Simulation summary

Formula; Space group; Functional; Result; measured
monoclinic ScPdZn11; C2/m, monoclinic; r²SCAN; "modulus of the palladium nuclear quadrupole coupling e²Qq/h 17.0 MHz; highest ν_NQR(Pd) 5.09 MHz"; -
orthorhombic LaBiO3; Pnma, orthorhombic; r²SCAN; "modulus of the bismuth nuclear quadrupole coupling e²Qq/h 297 MHz; highest ν_NQR(Bi) 46.9 MHz"; -
CaAu2(SO4)4; C2/m; r²SCAN; "modulus of the sulfur nuclear quadrupole coupling e²Qq/h 7.64 MHz; highest ν_NQR(S) 4.19 MHz"; -
monoclinic CsLiSrCl4; P21/m, monoclinic; r2SCAN+rVV10; "modulus of the lithium nuclear quadrupole coupling e²Qq/h 0.035 MHz; highest ν_NQR(Li) 0.017 MHz; strontium electric field gradient (Vzz) 4.29 ×10²¹ V/m²; ηQ(Sr) 0.84; modulus of the strontium nuclear quadrupole coupling e²Qq/h 31.6 MHz; highest ν_NQR(Sr) 4.95 MHz"; -
orthorhombic EuB2O4; Pbcn, orthorhombic; r²SCAN; "modulus of the boron nuclear quadrupole coupling e²Qq/h 2.46 MHz; highest ν_NQR(B) 1.29 MHz"; -
rhombohedral LiNbO3; R3m, rhombohedral; r²SCAN; "modulus of the niobium nuclear quadrupole coupling e²Qq/h 32.6 MHz; highest ν_NQR(Nb) 5.43 MHz; oxygen electric field gradient (Vzz) 2.19 ×10²¹ V/m²; ηQ(O) 0.10; modulus of the oxygen nuclear quadrupole coupling e²Qq/h 1.35 MHz; highest ν_NQR(O) 0.406 MHz"; LiNbO3 (R3c): quadrupole coupling 22.02 MHz (for Nb, for ⁹³Nb)
orthorhombic CuAu3Ga2; Pmmn, orthorhombic; r²SCAN; "modulus of the gallium nuclear quadrupole coupling e²Qq/h 27.4 MHz; highest ν_NQR(Ga) 13.7 MHz"; -
tetragonal ZrCr2Al4; I4/mmm, tetragonal; r²SCAN; "modulus of the chromium nuclear quadrupole coupling e²Qq/h 10.9 MHz; highest ν_NQR(Cr) 5.46 MHz; aluminum electric field gradient (Vzz) -0.80 ×10²¹ V/m²; ηQ(Al) 0.81; modulus of the aluminum nuclear quadrupole coupling e²Qq/h 2.84 MHz; highest ν_NQR(Al) 0.775 MHz"; -
rhombohedral BaAlF6; R-3m, rhombohedral; r²SCAN; "modulus of the aluminum nuclear quadrupole coupling e²Qq/h 1.38 MHz; highest ν_NQR(Al) 0.415 MHz; fluorine electric field gradient (Vzz) -6.29 ×10²¹ V/m²; ηQ(F) 0.43"; -
tetragonal MnIrAl2; I4/mmm, tetragonal; r²SCAN; "modulus of the aluminum nuclear quadrupole coupling e²Qq/h 1.70 MHz; highest ν_NQR(Al) 0.511 MHz"; -
tetragonal CaMgBi2; P4/nmm, tetragonal; r2SCAN+rVV10; "modulus of the magnesium nuclear quadrupole coupling e²Qq/h 0.490 MHz; highest ν_NQR(Mg) 0.147 MHz"; -
LaNi5As2; Immm; r²SCAN; "modulus of the arsenic nuclear quadrupole coupling e²Qq/h 43.0 MHz; highest ν_NQR(As) 23.6 MHz"; -
Y2MnO4(AsO4); I-4m2; r2SCAN+U; "modulus of the arsenic nuclear quadrupole coupling e²Qq/h 26.8 MHz; highest ν_NQR(As) 13.4 MHz"; -
triclinic C15H11BrO3S; P-1, triclinic; r2SCAN+rVV10; "modulus of the bromine nuclear quadrupole coupling e²Qq/h 610 MHz; highest ν_NQR(Br) 306 MHz"; -
orthorhombic Cs2BaPb4; Cmcm, orthorhombic; r²SCAN; "modulus of the barium nuclear quadrupole coupling e²Qq/h 58.4 MHz; highest ν_NQR(Ba) 30.5 MHz"; -
monoclinic Ca2Mn2Ge2N; C2/m, monoclinic; r²SCAN; "modulus of the manganese nuclear quadrupole coupling e²Qq/h 47.8 MHz; highest ν_NQR(Mn) 13.0 MHz; germanium electric field gradient (Vzz) 8.01 ×10²¹ V/m²; ηQ(Ge) 0.45; modulus of the germanium nuclear quadrupole coupling e²Qq/h 37.9 MHz; highest ν_NQR(Ge) 6.22 MHz"; -
orthorhombic Rb2NaLiS2; Ibam, orthorhombic; r2SCAN+rVV10; "modulus of the sodium nuclear quadrupole coupling e²Qq/h 1.95 MHz; highest ν_NQR(Na) 1.07 MHz; lithium electric field gradient (Vzz) -0.051 ×10²¹ V/m²; ηQ(Li) 0.86; modulus of the lithium nuclear quadrupole coupling e²Qq/h 0.049 MHz; highest ν_NQR(Li) 0.027 MHz"; -
tetragonal NbVW; P4/nmm, tetragonal; r²SCAN; "modulus of the vanadium nuclear quadrupole coupling e²Qq/h 1.37 MHz; highest ν_NQR(V) 0.294 MHz; tungsten electric field gradient (Vzz) 3.57 ×10²¹ V/m²; ηQ(W) 0.00"; -
rhombohedral Ba2Sr(PO4)2; R-3m, rhombohedral; r²SCAN; "modulus of the strontium nuclear quadrupole coupling e²Qq/h 63.0 MHz; highest ν_NQR(Sr) 10.5 MHz; phosphorus electric field gradient (Vzz) -1.03 ×10²¹ V/m²; ηQ(P) 0.00"; -
ScZrGa3; Cmcm; r²SCAN; "modulus of the zirconium nuclear quadrupole coupling e²Qq/h 22.1 MHz; highest ν_NQR(Zr) 6.46 MHz"; -
orthorhombic WAlGe; F222, orthorhombic; r²SCAN; "modulus of the germanium nuclear quadrupole coupling e²Qq/h 33.3 MHz; highest ν_NQR(Ge) 5.24 MHz"; -
orthorhombic MgPdAg14; Amm2, orthorhombic; r²SCAN; "modulus of the palladium nuclear quadrupole coupling e²Qq/h 69.0 MHz; highest ν_NQR(Pd) 20.6 MHz"; -
hexagonal BaCu2In; P63/mmc, hexagonal; r²SCAN; "modulus of the copper nuclear quadrupole coupling e²Qq/h 32.5 MHz; highest ν_NQR(Cu) 16.3 MHz; indium electric field gradient (Vzz) 13.1 ×10²¹ V/m²; ηQ(In) 0.00; modulus of the indium nuclear quadrupole coupling e²Qq/h 245 MHz; highest ν_NQR(In) 40.8 MHz"; -
tetragonal Ni9GeAs2; P4/mmm, tetragonal; r²SCAN; "modulus of the arsenic nuclear quadrupole coupling e²Qq/h 5.11 MHz; highest ν_NQR(As) 2.56 MHz"; -
tetragonal Mg4InBi; P4/mmm, tetragonal; r²SCAN; "modulus of the indium nuclear quadrupole coupling e²Qq/h 39.4 MHz; highest ν_NQR(In) 6.57 MHz; bismuth electric field gradient (Vzz) 3.39 ×10²¹ V/m²; ηQ(Bi) 0.00; modulus of the bismuth nuclear quadrupole coupling e²Qq/h 34.6 MHz; highest ν_NQR(Bi) 5.77 MHz"; -
Na2Pt3In; R-3m; r²SCAN; "modulus of the indium nuclear quadrupole coupling e²Qq/h 406 MHz; highest ν_NQR(In) 67.7 MHz"; -
tetragonal BaCu2GaSn; P4/nmm, tetragonal; r²SCAN; "modulus of the gallium nuclear quadrupole coupling e²Qq/h 9.63 MHz; highest ν_NQR(Ga) 4.82 MHz; tin electric field gradient (Vzz) -19.3 ×10²¹ V/m²; ηQ(Sn) 0.00"; -
cubic ZnBeCr4S8; F-43m, cubic; r²SCAN; "modulus of the beryllium nuclear quadrupole coupling e²Qq/h 0.022 MHz; highest ν_NQR(Be) 0.011 MHz; chromium electric field gradient (Vzz) 0.28 ×10²¹ V/m²; ηQ(Cr) 0.86; modulus of the chromium nuclear quadrupole coupling e²Qq/h 1.00 MHz; highest ν_NQR(Cr) 0.558 MHz"; -
orthorhombic Na2MnN2; Ibam, orthorhombic; r²SCAN; "modulus of the manganese nuclear quadrupole coupling e²Qq/h 12.7 MHz; highest ν_NQR(Mn) 3.57 MHz; nitrogen electric field gradient (Vzz) 1.87 ×10²¹ V/m²; ηQ(N) 0.77; modulus of the nitrogen nuclear quadrupole coupling e²Qq/h 0.924 MHz; highest ν_NQR(N) 0.871 MHz"; -
tetragonal CrNi6Zn; P4/mmm, tetragonal; r²SCAN; "modulus of the zinc nuclear quadrupole coupling e²Qq/h 1.14 MHz; highest ν_NQR(Zn) 0.341 MHz"; -
NaCuI2Br6; P-1; r2SCAN+rVV10; "modulus of the copper nuclear quadrupole coupling e²Qq/h 59.1 MHz; highest ν_NQR(Cu) 29.8 MHz; iodine electric field gradient (Vzz) 152 ×10²¹ V/m²; ηQ(I) 0.17; modulus of the iodine nuclear quadrupole coupling e²Qq/h 2525 MHz; highest ν_NQR(I) 753 MHz"; -
trigonal KCoRhF6; P312, trigonal; r2SCAN+U; "modulus of the cobalt nuclear quadrupole coupling e²Qq/h 98.3 MHz; highest ν_NQR(Co) 21.1 MHz; rhodium electric field gradient (Vzz) -2.07 ×10²¹ V/m²; ηQ(Rh) 0.00; fluorine electric field gradient (Vzz) 12.7 ×10²¹ V/m²; ηQ(F) 0.65"; -